Simulation summary

PtS2 (platinum disulfide) [P-3m1, No. 164], -1.6% (0001) biaxial strain by r2SCAN+D3(BJ)-ATM (remark: doubtful: it relaxed to a cell whose proportions differ from the given one's by over 8%; without LO-TO splitting) => highest phonon wavenumber at q = 0 (without LO–TO splitting) 351 1/cm [observed: PtS2 (P-3m1): highest zone-centre phonon 343 cm⁻¹ (film, Raman)]
Hf4Hg3SnO12 [Im-3, No. 204] by MACE-MPA-0 (machine-learned potential) (remark: without LO-TO splitting) => highest phonon wavenumber at q = 0 (without LO–TO splitting) 712 1/cm
Al3Cu2Ni [P-3m1, No. 164] by DFT-PBE (remark: without LO-TO splitting) => highest phonon wavenumber at q = 0 (without LO–TO splitting) 320 1/cm
ordered Sc0.5In0.5N [R-3m, No. 166] by MACE-MPA-0 (machine-learned potential) (remark: without LO-TO splitting) => highest phonon wavenumber at q = 0 (without LO–TO splitting) 495 1/cm